DFT results

stannite HgCu₂GeS₄, biaxial ε_∥ = +0.75%, (001) plane; DFT-PBEsol; volume 19.6 Å³/atom [observed: unstrained HgCu2GeS4 (I-42m): volume 19.84 Å³/atom (diffraction)]
rhombohedral Zr₃Si₃N₈ (R3); DFT-PBE; density 4.635 g/cm³; mean distance to the nearest neighbour 1.814 Å; lattice constant a 9.298 Å; lattice constant c 6.747 Å; mean distance from the Si site to its 4 nearest neighbours 1.785 Å
MoCo2Al (Fm-3m); SevenNet-l3i5 (machine-learned potential); volume 12.7 Å³/atom
gamma′-Ni₃Ga; SevenNet-l3i5 (machine-learned potential); formation energy -0.31 eV/atom
NaLiS2 (P63/mmc), +1.6% uniaxial strain along [1-100], other dimensions held; DFT-PBEsol; mean distance to the nearest neighbour 2.431 Å; shortest distance from Li to its first shell of neighbours 2.621 Å; longest distance from Li to its first shell of neighbours 2.648 Å
GeC (Pnnm); GFN1-xTB (tight binding); volume 12.8 Å³/atom
hexagonal CrSi₂, at 1.5 gigapascals; PET-OMAD-S (machine-learned potential); lowest optical phonon at the zone centre (negative if imaginary) 193.2 cm⁻¹
ZrZn2Ga (P4/mmm); DFT-PBEsol; volume 16.1 Å³/atom
cubic Ga₄SbP₃ (P-43m); DFT-PBEsol; volume 22.1 Å³/atom
monoclinic TaAlO₄ (P2/c); DFT-PBEsol; mean distance from the Al site to its 6 nearest neighbours 1.918 Å
trigonal Al₃PAs₂ (P3m1), biaxial ε_∥ = -2.4%, (0001) plane; DFT-PBEsol; strain normal to the (0001) plane 1.361 %
P (Cmce), at 2 GPa; PBE+D3(BJ); calculated band gap 0.00 eV [observed: P (Cmce) at ambient pressure: band gap 0.32 eV (absorption edge from polarised infrared reflection)]
orthorhombic AlGa₂N₃ (Imm2); HSE06@PBE; calculated smallest direct gap 3.555 eV [observed: AlGa2N3 (alloy, P63mc): band gap 4.09 eV (film, photoluminescence peak)]
orthorhombic Al₈CuRh₂Nb (Cmmm); MACE-MPA-0 (machine-learned potential); lowest optical phonon at the zone centre (negative if imaginary) 21.19 cm⁻¹
bcc Cs; vdW-DF; bulk modulus 7 GPa [observed: bulk modulus 2.1 GPa (corrected to 0 K and for zero-point phonon effects)]
hexagonal Ni₃Mn₃SbP₂ (P-6); DFT-PBEsol; magnetic moment 0.80 μB/atom
hexagonal AlZr₃HfN₃ (P-6m2); PET-OMAD-S (machine-learned potential); shear modulus (Hill average) 111.4 GPa; Young's modulus (Hill average) 275.7 GPa; elastic constant C11 318.7 GPa; elastic constant C12 103.3 GPa; elastic constant C13 111.0 GPa; elastic constant C33 291.0 GPa
MnP-type NiSi (Pnma), +1.2% biaxial strain in the (001) plane; MACE-MPA-0 (machine-learned potential); energy relative to the unstrained cell 2.641 meV/atom; mean in-plane stress, positive in tension 2.856 GPa
trigonal Mo₂WS₆ (P3m1), -2% uniaxial strain parallel to [11-20]; DFT-PBEsol; hole mass (harmonic mean over directions) 0.694 m_e
orthorhombic Sn₃In₅Au₃Sb (Amm2); DFT (r2SCAN) (remark: doubtful: it includes the strain energy of another functional's geometry); formation energy -0.11 eV/atom
SrSbBr (Fmmm); DFT-PBE; density 4.641 g/cm³; mean distance to the nearest neighbour 3.008 Å; lattice constant a 7.673 Å; lattice constant b 9.235 Å; lattice constant c 11.69 Å; mean distance from the Sr site to its 4 nearest neighbours 3.140 Å
rhombohedral Cu₄RuCo (R-3m); DFT-PBEsol; volume 14.0 Å³/atom
cubic ZrSnO₃ (Pm-3m); DFT-PBE; volume 14.6 Å³/atom
orthorhombic Ta₂O₅ (Pbam); PET-OMAD-S (machine-learned potential); volume 17.6 Å³/atom [observed: Ta2O5 (Pmmm): volume 12.73 Å³/atom (diffraction)]